Volume: calculated and measured

K2Hg(BrO3)2(NO3)2 (Pnnm)
- calculated, r2SCAN: 15.1 Å³/atom
- measured: 15.30 Å³/atom (diffraction)

defect chalcopyrite HgIn2Te4 (I-4)
- calculated, HSE06: 36.2 Å³/atom
- calculated, vdW-DF2: 40.64 Å³/atom
- calculated, B3LYP: 39.12 Å³/atom
- calculated, PBE0: 36.11 Å³/atom
- calculated, HSEsol: 34.43 Å³/atom
- calculated, RPBE: 39.88 Å³/atom
- calculated, LDA: 33.14 Å³/atom
- calculated, PBE: 37.22 Å³/atom
- measured: 33.81 Å³/atom (diffraction)

ScN (Fm-3m)
- calculated, r2SCAN: 11.45 Å³/atom
- calculated, PBEsol: 11.13 Å³/atom
- calculated, LDA: 10.85 Å³/atom
- calculated, PET-OMat-S (machine-learned potential): 11.53 Å³/atom
- calculated, PBE: 11.5 Å³/atom
- measured: 10.94 Å³/atom (diffraction)
- measured: 11.46 Å³/atom (diffraction)

Cs2V2O6·H2O (Pbcm)
- calculated, r2SCAN: 18.03 Å³/atom
- measured: 18.03 Å³/atom (diffraction)